First-principles data

Experimentally, unstrained BaBiO3 (monoclinic distorted perovskite, C2/m) has a highest zone-centre phonon of 570 cm⁻¹ (Raman scattering). With PET-MAD-S 1.6 (machine-learned potential), we obtain for rhombohedral barium bismuthate ((112̄0) plane strained biaxially by +2.25%, remaining dimensions unchanged) (remark: doubtful: the cells may differ in a second way, such as a distortion that only some of them made, so their differences needn't come from the stated change; without LO-TO splitting) a highest Γ-point phonon frequency of 497 cm-1.
With DFT (PBEsol), we obtain for orthorhombic Co₄AlIn₂Ge (Pmmm, orthorhombic) a net spin moment of 0.2 Bohr magnetons per atom.
Calculations on monoclinic NaLi₃B₂F₁₀ (C2/m, monoclinic) ((001) biaxial strain, ε = +0.5%) with PET-OMat-S (machine-learned potential) yield a ΔE vs. the undeformed cell of 0.155 meV per atom and an avg. in-plane stress (+ = tension) of 0.423 GPa.
With DFT (r2SCAN), we obtain for Sc3AlGeO8 (Cm) (remark: doubtful: two programs disagree under PBEsol) a cell parameter a of 11.76 Å.
With PET-MAD-S 1.6 (machine-learned potential), we obtain for tetragonal tantalum phosphide (TaP) (I4₁md, tetragonal) (-2.4% [001] uniaxial strain) a minimum optical phonon frequency ω_min at the Γ point (imaginary modes negative) of 132.8 cm-1.
Calculations on orthorhombic FePt₂Ni (Cmmm, orthorhombic) with DFT (PBEsol) yield a net spin moment of 1.2 Bohr magnetons per atom.
Calculations on VTiSi2C4 (P3m1) with DFT (PBEsol) yield a bulk modulus B of 204 GPa.
Calculations on cubic Ga₄P₃N (Pm3̄m, cubic) with DFT (PBEsol) yield a volume per atom of 15 Å³/atom.
Calculations on V5Ni (P2/m) (+1% biaxial strain in the (001) plane) with hybrid DFT (HSE06) yield a calculated band-gap energy of 0.0 eV.
Calculations on tetragonal CoPt₈ (I4/mmm, tetragonal) (external pressure of 15 GPa) with PET-OMat-S (machine-learned potential) yield a volume per atom of 14 Å³/atom.
Calculations on Mo3P (Pm-3n) with DFT (PBEsol) yield a longitudinal wave velocity of the polycrystalline aggregate of 6.558 km/s, a transverse wave speed cT in a polycrystalline solid of 3.267 km/s and a θD^el of 452.3 K.
Calculations on trigonal Sn₃Pb₂Si₃ (P3m1, trigonal) with DFT (r2SCAN) (remark: without LO-TO splitting) yield a highest Γ-point phonon frequency of 329 cm-1.